DFT results

DFT (r2SCAN) predicts that ilmenite-type manganese metagermanate (ε = -3.6% along [0001], all other strain components zero) (remark: doubtful) has a strain energy of 12.17 meV/atom. PET-OMat-S (machine-learned potential) predicts that ordered Sn0.375Si0.625 (C2/c) (ε = -3.6% along [100], all other strain components zero) has a strain energy of 13.42 meV/atom and a tension-positive uniaxial stress of -4.797 GPa. r²SCAN+SOC predicts that K2InBO4 (F-43m) has an atomic volume of 15.9 Å³/atom. MACE-MPA-0 (machine-learned potential) gives Na9Ga4 (Cmcm) (+1% biaxial strain in the (001) plane) a strain energy of 0.674 meV/atom and a direction-averaged in-plane stress σip (positive for tension) of 0.394 GPa. DFT (r2SCAN) predicts that MgHgZn2S4 (P3m1) (ordered, space group P3m1, 30% unlike pairs) has a volumetric mass density of 4.598 g cm⁻³, a mean NN distance of 2.381 Å, a unit cell dimension a of 3.939 Å and a unit-cell parameter c of 26.01 Å. HSEsol predicts that ScGe2SbTe5 (P3m1) ((0001) plane strained biaxially by +1%) has a calculated smallest direct gap of 0.655 eV. SCAN gives titanium monoaluminide (TiAl) (R-3m) an atomic volume of 16.6 Å³/atom. B3PW91 gives wurtzite InP (P63mc) (+6.75% shear strain between [11-20] and [1-100]) a calculated energy gap of 1.26 eV. When InP (P63mc) is measured, the band gap is 1.42 eV (nanostructure, 300 K, photoluminescence).